Crystal  Space group  System  measured  Theory  Remark  Result
Pt2Sn3S8Se2  P3m1, #156  -  -  DFT-LDA  doubtful: it relaxed to a cell whose proportions differ from the given one's by over 8%  volume 20 Å³/atom
AlZnMoTi  Pmmm, #47  -  -  DFT (r2SCAN)  -  density of states within about 0.2 eV of the Fermi level 0.461 states/eV per atom; mean Fermi velocity 4.499 10⁵ m/s; Drude plasma energy (mean over directions) 4.593 eV; resistivity times mean free path, ρλ (mean over directions) 12.87 10⁻¹⁶ Ω m²
AuSc2O2  I4/mmm, #139  -  -  hybrid DFT (HSE06)  -  density of states within about 0.2 eV of the Fermi level 0.127 states/eV per atom
Nb2PdS4Se2  C2/m, #12  -  -  rVV10  without LO-TO splitting  top optical phonon 357 cm-1
Cs3KRb2Au3Cl3  Cm  -  -  r²SCAN+D4  -  static permittivity 6
Co2SiGe2  P-3m1, #164  -  -  BLYP  -  density of states within about 0.2 eV of the Fermi level 0.602 states/eV per atom
Mg2Sr3BaAs4  Cm, #8  -0.75% uniaxial strain parallel to [001]  -  DFT (PBEsol)  -  energy relative to the unstrained cell 0.224 meV/atom; uniaxial stress, positive in tension -0.328 GPa
Rb2TeBr4  I4/mmm, #139  -  -  DFT (r2SCAN)  without LO-TO splitting  top optical phonon 156 cm-1
AgBaGe3  I4mm, #107  -  -  DFT (r2SCAN)  -  phonon-limited resistivity at 300 K 20 μΩ cm
VZrBr6  P-31m, #162  P = 3 GPa  -  HSE06+D3(BJ)  -  volume 25 Å³/atom
Pt3Ir  P4/mmm, #123  -  -  DFT (PBEsol)  -  bulk modulus 310 GPa
ZnBaOTe  P3m1, #156  -  -  r²SCAN+rVV10  -  hole mass (harmonic mean over directions) 0.312 m_e
WSr2O5  C2/c, #15  (001) biaxial strain, ε = +2.4%  unstrained WSr2O5 (Pna21): band gap = 4.0 eV (powder, UV-vis diffuse reflectance)  DSH  -  calculated band gap 5.0 eV
L12 FeNi3  -  -  volume = 11.14 Å³/atom (diffraction)  EAM (force field)  -  volume 11 Å³/atom
Ti2Zr2BiSb  Cmcm  -  -  HSEsol  -  volume 21 Å³/atom
HgBr3  C2, #5  -  -  WC  doubtful: it relaxed to a cell whose proportions differ from the given one's by over 8%  lowest optical phonon at the zone centre (negative if imaginary) 17.78 cm⁻¹
Al4GaAs2N3  C2, #5  -  -  DFT (r2SCAN)  -  calculated band gap 1.4 eV
SnSiO4  P2221, #17  -  -  DFT (PBEsol)  -  volume 18 Å³/atom
Zn4MoZr  F-43m, #216  -  -  hybrid DFT (HSE06)  -  volume 15 Å³/atom
Hg2MgTe3  Imm2, #44  P = 6 GPa  -  DFT (r2SCAN)  without LO-TO splitting  top optical phonon 306 cm-1
CuPt2Ti  I4/mmm, #139  -  -  rSCAN  doubtful: it includes the strain energy of another functional's geometry  energy of formation -0.8 eV/atom
TaRuO4  I41md, #109  -  -  PBEsol+DMFT  -  largest lasting moment of a d shell in the paramagnet 0.814 μB; largest instantaneous moment of a d shell 1.441 μB
ZnHgCd2S3Se  Pm, #6  -  -  MACE-MPA-0 (machine-learned potential)  -  shear modulus (Hill average) 16.20 GPa; Young's modulus (Hill average) 43.79 GPa; highest zone-centre vibration of the computed cell 271.4 cm⁻¹; energy of mixing from Cd3ZnS3Se and Hg3ZnS3Se in the Pm structure 2.233 meV/atom; Poisson's ratio (Hill average) 0.351; longitudinal speed of sound in a polycrystal 3.627 km/s
PbZnSr2Te4  P2/m, #10  -  -  DFT (PBEsol)  -  lowest optical phonon at the zone centre (negative if imaginary) -42.00 cm⁻¹